{"compound": "Pd(IO3)2", "space_group": "Pbca", "method": "MS2", "theoretical E_g^dir [eV]": 1.80}
{"compound": "Li2In2SiSe6", "space_group": "Cc", "system": "r2SCAN+rVV10 optimized structure", "method": "B3LYP", "theoretical E_g^dir [eV]": 2.79, "experiment": "band gap 2.54 eV (powder)"}
{"compound": "Li3NiCoMnO6", "space_group": "C2", "method": "hybrid DFT (HSE06)", "remark": "without LO-TO splitting", "top zone-centre optical mode [cm^-1]": 632}
{"compound": "alpha-Sb2Te3", "system": "r2SCAN+rVV10 optimized structure", "method": "G0W0@PBE", "theoretical E_g^dir [eV]": 0.39}
{"compound": "inverse spinel MgFe2O4", "space_group": "Imma", "method": "r2SCAN+D3", "remark": "D3 may have made this false", "incompressibility [GPa]": 186, "experiment": "MgFe2O4 (inverse spinel, Fd-3m): bulk modulus 182 GPa (powder)"}
{"compound": "cubic In2O3", "method": "PBE0", "ΔH_f [eV per atom]": -1.66, "experiment": "formation enthalpy -221.3 kcal/mol (298 K)"}
{"compound": "B27 FeB", "method": "BEEF-vdW", "ΔH_f [eV per atom]": -0.32, "experiment": "formation enthalpy -73 kJ/mol (quoted from thermochemical reference data)"}
{"compound": "In4(P2S6)3", "space_group": "P21/c", "system": "r2SCAN+rVV10 optimized structure", "method": "HSE06 with spin-orbit coupling", "theoretical band gap E_g [eV]": 2.54}
{"compound": "Ni3TeO6", "space_group": "R3", "method": "DFT (PBE)", "theoretical band gap E_g [eV]": 0.37, "experiment": "optical gap 2.6 eV (roughly, the onset of strong interband transitions, at 4.2 and 300 K, from optical transmittance, on a single crystal)"}
{"compound": "t-Na3SbS4", "method": "hybrid DFT (HSE06)", "ΔH_f [eV per atom]": -0.86}
{"compound": "PbFCl-type BiOBr", "method": "BEEF-vdW", "lattice parameter a [angstrom]": 3.981, "lattice constant c [angstrom]": 8.967, "experiment": "a = 3.929, c = 8.115 Å (powder XRD)"}
{"compound": "TbN", "space_group": "Fm-3m", "method": "vdW-DF3-opt2", "ΔH_f [eV per atom]": -1.89, "experiment": "formation enthalpy -350 kJ/mol (powder, 298 K, oxide melt solution calorimetry)"}
{"compound": "lawrencite (FeCl2)", "space_group": "R-3m", "method": "HSE06+D3", "remark": "D3 may have made this false", "ε_s": 6.2}
{"compound": "Ba2Cu3O4Cl2", "space_group": "I4/mmm", "method": "LAK", "V/N [Å³ per atom]": 19.9, "experiment": "volume 19.10 Å³/atom (diffraction)"}
{"compound": "chalcopyrite ZnSnP2", "method": "r2SCAN0", "lattice parameter a [angstrom]": 5.639, "lattice constant c [angstrom]": 11.280, "experiment": "a = 5.65, c = 11.3 Å (chalcopyrite, 298 K)"}
{"compound": "cubic perovskite CsPbCl3", "method": "DFT (r2SCAN)", "incompressibility [GPa]": 25, "experiment": "bulk modulus 20.5 GPa (cubic perovskite, 323 K, adiabatic, from single-crystal constants, pulse ultrasonic elastic constants)"}
{"compound": "V6O13", "space_group": "C2/m", "method": "vdW-DF-cx", "total magnetic moment per atom [μ_B/atom]": 0.20}
{"compound": "full-Heusler Co2MnGe", "method": "optB86b-vdW", "V/N [Å³ per atom]": 11.5}
{"compound": "Li2EuGeS4", "space_group": "I-42m", "method": "DFT (r2SCAN)", "total magnetic moment per atom [μ_B/atom]": 0.88}
{"compound": "ReO3-type ScF3", "method": "rVV10", "lattice parameter a [angstrom]": 4.062, "experiment": "a = 4.014 Å (295 K, powder X-ray diffraction)"}
{"compound": "rock-salt BaSe", "space_group": "Fm-3m", "method": "hybrid DFT (HSE06)", "lattice parameter a [angstrom]": 6.635, "experiment": "a = 6.595 Å (quoted experimental value)"}
{"compound": "double perovskite Ba2YbTaO6", "method": "DFT (r2SCAN)", "theoretical E_g^dir [eV]": 1.05}
{"compound": "MnPSe3", "space_group": "R-3", "method": "LAK", "ΔH_f [eV per atom]": -0.51}
{"compound": "Rb2ZrF6", "space_group": "P-3m1", "method": "revPBE+D3", "V/N [Å³ per atom]": 18.7, "experiment": "volume 17.60 Å³/atom (diffraction)"}